Computed values

According to DFT (LDA), orthorhombic LiNiSi<sub>2</sub> (Cmcm, orthorhombic) has a volume of 13.3 Å3/atom.
At the GFN1-xTB (tight binding) level, orthorhombic Si<sub>2</sub>CGe (Pmn2<sub>1</sub>, orthorhombic) (+1.5% (001) biaxial strain) (remark: doubtful: it relaxed to a cell whose proportions differ from the given one's by over 8%) shows a volume of 16.7 Å3/atom.
According to DFT-r2SCAN, HfVO4 (P4/mmm) has a volume of 9.8 Å3/atom.
According to EAM (force field), body-centered cubic wolfram has a volume of 15.8 Å3/atom. Measurements on it find a volume of 15.85 Å³/atom (298 K, diffraction).